Within r²SCAN, CaC₆ (space group #194) is found to have a volume of 10.3 Å³ per atom.

OsSbAs (space group #31) was studied in r²SCAN, where its volume equals 19.3 Å³ per atom.

Within r²SCAN, Ga₂UO₆ (space group #162) is found to have a volume of 11.2 Å³ per atom.

PtCuSn₂ (space group #164) was studied in r²SCAN, where its volume equals 19.5 Å³ per atom.

Zn₄PdO₅ (space group #131) was studied in r²SCAN, where its volume equals 12.0 Å³ per atom.

Na₃VSe₄ (space group #217) was studied in r²SCAN, where its volume equals 24.7 Å³ per atom.

Within r²SCAN, beta-PbTeO₃ is found to have a volume of 17.3 Å³ per atom. Experiment gives PbTeO3 (C2/c) a volume of 17.46 Å³/atom (295 K, diffraction).

Within PBEsol, PdZn₂Al (space group #216) is found to have a volume of 14.0 Å³ per atom.